DFT results

Q: What does SCAN+rVV10 give for CrRh₂ (space group No. 194) ((112̄0) biaxial strain, ε = +1%)?
A: The density of states within about 0.2 eV of the Fermi energy is 0.729 states/eV per atom, the strain-induced change in total energy is 3.862 meV per atom and the avg. in-plane stress (+ = tension) is 5.743 GPa.

Q: What does LMBJ give for Sc₆YBiO₁₂ (space group No. 148)?
A: The theoretical energy gap is 3.5 eV.

Task: estimate the GW (G0W0 from r2SCAN) result for ZrSn₂O₆ (space group No. 162).
Answer: theoretical direct gap E_g,dir 5.153 eV

Q: What does SevenNet-l3i5 (machine-learned potential) give for AlB2-type ZrB2 (space group P6/mmm) (-1.6% uniaxial strain along [1-100])?
A: The min. optical phonon freq. at Γ (imag. as negative) is 343.6 cm^-1.

Task: estimate the DFT (r2SCAN) result for Li₂TeS (space group No. 8).
Answer: density ρ 3.077 g/cm3, average nearest-neighbor distance 2.465 Å, mean nearest-neighbour distance of S 2.457 Å and mean nearest-neighbour distance of Te 2.488 Å

Q: What does DFT (LDA) give for rhombohedral KNbO₃ (space group No. 160)?
A: The atomic volume is 12 Å3/atom.
As measured, KNbO3 (P4mm) has a volume of 12.98 Å³/atom (diffraction).

Q: What does PBEsol+DMFT give for V₂Ir₃In (space group No. 123)?
A: The theoretical energy gap is 0.0 eV.

Task: estimate the DFT-PBEsol result for rock-salt HfN (space group Fm-3m) (+1.6% uniaxial strain along [111], other dimensions held).
Answer: density of states within about 0.2 eV of the Fermi energy 0.306 states/eV per atom, ⟨v_F⟩ 10.77 10⁵ m/s, free-carrier plasma energy averaged over all directions 9.123 eV, ω_p (basal plane) 9.104 eV, Drude ħω_p (c-axis component) 9.160 eV and product of resistivity and electron mean free path, averaged over directions 6.668 10⁻¹⁶ Ω m²
Experiment gives HfN (Fm-3m) a plasma energy of 8.09 eV (film, 295 K, Drude-Lorentz fit to published optical spectra) and a plasma energy of 8.01 eV (film, 295 K, Drude-Lorentz fit to published optical spectra).

Task: estimate the hybrid DFT (HSE06) result for AlGa₃S₆ (space group No. 1).
Answer: min. optical phonon freq. at Γ (imag. as negative) 77.66 cm^-1

Task: estimate the DFT (r2SCAN) result for ZrTiV₂N₄ (space group No. 47).
Answer: length of lattice vector a 3.032 Å, b-axis lattice constant 4.298 Å, unit cell dimension c 6.038 Å, density ρ 6.269 g/cm3 and average nearest-neighbor distance 2.081 Å

Task: estimate the r2SCAN+D3(BJ) result for ScIn₃Se₆ (space group No. 160) (remark: without LO-TO splitting).
Answer: highest-frequency Γ mode without LO–TO splitting 279 cm^-1

Q: What does PET-OMAD-S (machine-learned potential) give for Nb₂W₄Mo₃ (space group No. 164)?
A: The atomic volume is 16 Å3/atom.

Q: What does DFT (r2SCAN) give for TiNbRu₃Ga (space group No. 38)?
A: The longest center-to-vertex distance in the Nb coordination polyhedron is 3.147 Å.

Task: estimate the PET-OMAD-S (machine-learned potential) result for Ga₄AlN₅ (space group No. 160).
Answer: single-crystal elastic constant C44 88.68 GPa, ν_VRH 0.264, theoretical Vickers hardness (H_v, empirical model) 15.46 GPa, speed of sound (longitudinal, polycrystalline) 7.574 km s⁻¹, polycrystalline transverse sound velocity 4.286 km s⁻¹ and θ_D from the mean sound velocity 634.2 K

Q: What does DFT (r2SCAN) give for NiAs-type MgSe ((0001) biaxial strain, ε = +1%)?
A: The atomic volume is 21 Å3/atom.

Task: estimate the DFT (r2SCAN) result for Zn₂Al (space group No. 12) (constrained to the Au₂Al lattice).
Answer: theoretical energy gap 0.0 eV

Q: What does DFT (r2SCAN) give for Fr₄Na₄Te₃Se (space group No. 107) (uniaxial strain ε = +1% along [110])?
A: The atomic volume is 40 Å3/atom.

Task: estimate the hybrid DFT (HSE06) result for La₄Hg₃Ga (space group No. 166).
Answer: atomic volume 29 Å3/atom

Q: What does DFT-PBEsol give for NaCuHgGeSSe₃ (space group No. 1)?
A: The atomic volume is 24 Å3/atom.

Q: What does DFT-PBEsol give for DyTi₂Co₂ (space group No. 139) (+1.5% [100] uniaxial strain, lateral dimensions fixed)?
A: The net magnetic moment μ is 1.0 Bohr magnetons per atom.

Task: estimate the PET-OMat-S (machine-learned potential) result for L12 VPd₃ (uniaxial strain ε = +1.5% along [111]) (remark: not the ground state).
Answer: atomic volume 15 Å3/atom
In the lab, unstrained VPd3 (I4/mmm) shows a volume of 14.34 Å³/atom (diffraction).

Q: What does MACE-MPA-0 (machine-learned potential) give for NbV₃C₄ (space group No. 47) (remark: without LO-TO splitting)?
A: The highest-frequency Γ mode without LO–TO splitting is 682 cm^-1.

Q: What does vdW-DF-cx+U give for CoPtF6 (space group R-3) (at 3 GPa)?
A: The maximum local spin moment is 2.809 Bohr magnetons.

Q: What does hybrid DFT (HSE06) give for Ni₃Ga (space group No. 221)?
A: The density of states within about 0.4 eV of the Fermi energy is 0.258 states/eV per atom, the spin polarization ratio near the Fermi energy is -7.99 % and the maximum local spin moment is 0.524 Bohr magnetons.